Simulation summary

Janus PtSSe in P3m1, sheet, 1 layer; MS2 (remark: doubtful: it includes the strain energy of another functional's geometry); enthalpy of formation -0.33 eV atom⁻¹
Ga6Se3Te2S, sheet; PBEsol; enthalpy of formation -0.48 eV atom⁻¹
Sc2TaNbO8 in #65; PBE; enthalpy of formation -3.08 eV atom⁻¹
delta′-Ti2N in I41/amd; PBE (remark: doubtful: it includes the strain energy of another functional's geometry); enthalpy of formation -1.31 eV atom⁻¹; vs experiment: Ti2N (P42/mnm): formation enthalpy -397.4 kJ/mol (handbook value quoted as experimental)
Nb8Ni2SnSi in P422; PW91 (remark: doubtful: it includes the strain energy of another functional's geometry); enthalpy of formation -0.14 eV atom⁻¹
CoPd3Si8 in #47; SevenNet-0 (machine-learned potential); enthalpy of formation -0.33 eV atom⁻¹
TaVN2 in #187; MACE-MPA-0 (machine-learned potential); enthalpy of formation -0.95 eV atom⁻¹
SnGe in #166; LDA (remark: doubtful: it includes the strain energy of another functional's geometry); enthalpy of formation 0.11 eV atom⁻¹